Simulation summary

4H diamond (carbon) in P63/mmc, (0001) surface plane, 16.5 Å film with H-terminated surfaces by PBEsol => conduction band minimum below the vacuum level 0.84 eV
ferroelectric orthorhombic zirconium dioxide, (100) surface plane, thickness t = 10.5 Å by r2SCAN => conduction band minimum below the vacuum level 3.62 eV [observed: ZrO2 (phase not stated): electron affinity = 2.4 eV]
HgCdSe2 in P3m1, (11-20) surface, 4.4 Å film by PBE+D4 => conduction band minimum below the vacuum level 3.78 eV
Ti2CO2 in I-4m2, (100) surface plane, thickness t = 9.8 Å by LDA => conduction band minimum below the vacuum level 4.50 eV
zinc(II) oxide, (10-10) slab, approximately 14 Å thick, with Ni on the outermost Zn sites by r2SCAN => conduction band minimum below the vacuum level 4.57 eV
CdHgSSe in R3m, (11-20) surface plane, thickness t = 8.6 Å by HSE06 => conduction band minimum below the vacuum level 4.42 eV
In4Se3S in Pmn21, sheet, 2 layers by r²SCAN+D4 (remark: doubtful) => conduction band minimum below the vacuum level 4.54 eV
InGaSeTe in R3m, ultrathin sheet, 2 monolayers by LDA (remark: doubtful) => conduction band minimum below the vacuum level 3.92 eV
3R-MoS2 in R3m, sheet, 5 layers by PBE+D2 (remark: doubtful) => conduction band minimum below the vacuum level 4.20 eV [observed: MoS2 (P63/mmc): electron affinity = 4 eV]
diamond cubic Si in Fd-3m, (001) surface, 5.5 Å film, hydrogen-capped by WC => conduction band minimum below the vacuum level 3.44 eV
Pb5S4Te in R-3m, (11-20) surface plane, thickness t = 4.3 Å by HSE03 => conduction band minimum below the vacuum level 3.06 eV
tungsten disulphide in P63/mmc, ultrathin sheet, 5 monolayers by PBE+D3(BJ) => conduction band minimum below the vacuum level 4.08 eV [observed: WS2 (R3m): electron affinity = 3.62 eV (film, 1 layer, inverse photoemission with UPS)]
bismuth oxytelluride, (101) slab, thickness t ≈ 8 Å (ordered-cell indices), As substitution at the outermost Bi sites by PBEsol => conduction band minimum below the vacuum level 4.60 eV
HfSnS4 in C2/m, ultrathin sheet, 1-layer-thick film by LDA => conduction band minimum below the vacuum level 6.52 eV
Mo2S2SeTe in Pm, ultrathin sheet, 1-layer-thick film by PBE+D3(BJ) (remark: doubtful) => conduction band minimum below the vacuum level 3.42 eV
CuPt-ordered GaAlAs2, (11-20) surface plane, thickness t = 6.0 Å by PW91 => conduction band minimum below the vacuum level 4.85 eV